Simulation summary

9R-BaRuO3 (space group R-3m) / r2SCAN / lowest Γ-point phonon frequency excluding acoustic modes (imaginary reported as negative): 70.20 cm-1
CSi3 (space group P-3m1) / PET-OMAD-S (machine-learned potential) / lowest Γ-point phonon frequency excluding acoustic modes (imaginary reported as negative): 94.39 cm-1
InGaBP3 (space group P3m1) / MACE-MPA-0 (machine-learned potential) / lowest Γ-point phonon frequency excluding acoustic modes (imaginary reported as negative): 62.11 cm-1
C$_{2}$HgN$_{2}$S$_{2}$ (space group C2/m), at p = 1.5 GPa / optPBE-vdW / lowest Γ-point phonon frequency excluding acoustic modes (imaginary reported as negative): 33.43 cm-1
LuBi$_{2}$O$_{4}$Cl (space group P4/mmm) / r2SCAN / lowest Γ-point phonon frequency excluding acoustic modes (imaginary reported as negative): 57.94 cm-1
TiCoPtGa (space group I$\bar{4}$m2), at p = 8 GPa / r2SCAN / lowest Γ-point phonon frequency excluding acoustic modes (imaginary reported as negative): 143.8 cm-1
Mg$_{5}$ZnO$_{6}$ (space group R32), +1% (0001) biaxial strain / PBEsol / lowest Γ-point phonon frequency excluding acoustic modes (imaginary reported as negative): 179.2 cm-1 / κ$_{l}$,avg (300 K): 24.39 W m⁻¹ K⁻¹ / κ$_{ph}$(300 K) perpendicular to the c axis: 18.24 W m⁻¹ K⁻¹ / phonon thermal conductivity along the c-axis at room temperature: 36.70 W m⁻¹ K⁻¹ / isotropic average of the lattice thermal conductivity tensor at room temperature in the absence of isotopic disorder: 25.11 W m⁻¹ K⁻¹
rhombohedral dibismuth triselenide / PET-OMAD-S+D3(BJ) (machine-learned potential) / lowest Γ-point phonon frequency excluding acoustic modes (imaginary reported as negative): 46.21 cm-1
Mg$_{2}$Ga$_{2}$S$_{2}$Se$_{3}$ (space group P$\bar{3}$m1) / rVV10 / lowest Γ-point phonon frequency excluding acoustic modes (imaginary reported as negative): 31.68 cm-1
NbFeSb (niobium iron antimonide) (space group F$\bar{4}$3m), -1% (001) biaxial strain / r2SCAN / lowest Γ-point phonon frequency excluding acoustic modes (imaginary reported as negative): 203.9 cm-1 / κ$_{l}$,avg (300 K): 32.17 W m⁻¹ K⁻¹ / κ$_{ph}$(300 K) perpendicular to the c axis: 32.67 W m⁻¹ K⁻¹ / phonon thermal conductivity along the c-axis at room temperature: 31.17 W m⁻¹ K⁻¹ / isotropic average of the lattice thermal conductivity tensor at room temperature in the absence of isotopic disorder: 32.52 W m⁻¹ K⁻¹ [measured: unstrained NbFeSb (F-43m): thermal conductivity = 14 W/(m K) (polycrystal, 295 K, laser flash), thermal conductivity = 17.3 W/(m K) (polycrystal, 99% dense, 295 K, less the electrons' part, laser flash)]
CaSnF$_{6}$ (space group P312), at p = 8 GPa / r2SCAN / lowest Γ-point phonon frequency excluding acoustic modes (imaginary reported as negative): 55.01 cm-1 / relative permittivity ε$_{r}$ (electronic contribution, averaged over directions): 2.191 / orientationally averaged refractive index in the long-wavelength limit: 1.480 / double refraction (n$_{e}$ − n$_{o}$): 0.024
W$_{2}$NbMo$_{5}$ (space group C2/m) / PBEsol / lowest Γ-point phonon frequency excluding acoustic modes (imaginary reported as negative): 136.9 cm-1 / λ$_{e}$-ph: 0.296 / electron mean free path at room temperature: 17.28 nm
YbIn$_{2}$Sb$_{2}$ (space group P$\bar{3}$m1), lattice parameters set to YbCd$_{2}$Sb$_{2}$ values / r2SCAN / lowest Γ-point phonon frequency excluding acoustic modes (imaginary reported as negative): 56.62 cm-1
Cs$_{2}$HgBr$_{3}$Cl (space group Cm) / MACE-MPA-0 (machine-learned potential) / lowest Γ-point phonon frequency excluding acoustic modes (imaginary reported as negative): -30.76 cm-1
ScCo$_{2}$Pb (space group Fm$\bar{3}$m) / r2SCAN / lowest Γ-point phonon frequency excluding acoustic modes (imaginary reported as negative): 151.0 cm-1
Zr$_{2}$Si (dizirconium silicide) (space group I4/mcm), +0.8% (001) biaxial strain / HSE06 / lowest Γ-point phonon frequency excluding acoustic modes (imaginary reported as negative): 149.7 cm-1